Computed values

| compound | symmetry | system | method | result | observed |
|---|---|---|---|---|---|
| trigonal HfO2 (hafnium dioxide) | P-3m1, #164 | 2D sheet, 1-layer | PET-OMAD-S+D3(BJ) (machine-learned potential) | cleavage energy Ecl 0.54 J m-2 | - |
| orthorhombic FeB4 (iron tetraboride) | Pnnm, #58 | - | PBEsol | volume 7.0 Å3/atom | volume 7.28 Å³/atom (diffraction) |
| orthorhombic Ti2TaMo3 | Cmmm, #65 | (0 1 0) face, 9.2-Å-thick slab | WC | work function Φ 4.30 eV | - |
| CuPt-ordered GaAs0.5Sb0.5 | R3m, #160 | As(Sb) (q = 0) defect, cell size N_atoms = 28 | PBEsol | density of states N(E) averaged over approximately EF ± 0.4 eV 0.039 states/eV per atom | - |